[r²SCAN] indium gallium aluminum arsenide (InGaAlAs3), (010)-oriented film, ~10 Å thick ({100} of the parent tetragonal lattice), outermost As replaced by Sb: theoretical direct gap E_g,dir = 0.768 eV
[LDA] gallium aluminum antimonide (GaAl2Sb3) in P3m1, #156, (11-20) slab, thickness t = 8.8 Å: theoretical direct gap E_g,dir = 1.154 eV
[HSE06@PBE] potassium aluminum fluoride (KAlF4) in I-4m2, #119, (100) slab, thickness t = 11.0 Å: theoretical direct gap E_g,dir = 8.304 eV
[HSE06@PBE] tetragonal GeO2: theoretical direct gap E_g,dir = 3.431 eV [experiment: band gap 4.68 eV (rutile, 10 K, optical absorption)]